First-principles data

Within OFR2, Y2AuO2 [I4/mmm] is found to have a formation energy from the elements of -2.7 eV per atom. Within SevenNet-l3i5 (machine-learned potential), hexagonal Ni₂Ge [P6₃/mmc] is found to have a volume of 12 Å³ per atom. tetragonal SnHgK₂Se₄ [I-42m] (at 2 GPa) was studied in DFT (r2SCAN), where its static k value equals 10. W2TiSiC4 [P3m1] was studied in PBEsol+DMFT, where its maximum long-time d-shell magnetic moment in the paramagnetic phase equals 0.065 Bohr magnetons, its largest instantaneous d-shell magnetic moment equals 1.478 Bohr magnetons and its quasi-particle mass in units of the bare band mass equals 1.017. monoclinic ordered Ba₂MgSb₁.₅As₀.₅ [Cm] was studied in DFT-PBEsol, where its formation energy from the elements equals -1.0 eV per atom. monoclinic Au₂SrGeS₂Se₂ [C2] was studied in r²SCAN+rVV10, where its m_e* equals 0.31 m_e. In experiments on unstrained MoPt2 (Immm), the volume is 14.77 Å³/atom (diffraction). MoPt2 [Immm] (+0.8% biaxial strain in the (100) plane) was studied in HISS, where its volume equals 15 Å³ per atom. Within PET-MAD-S 1.6+D3(BJ) (machine-learned potential), tetragonal ordered LiIn₀.₅Al₀.₅Te₂ [I-4] is found to have a volume of 31 Å³ per atom.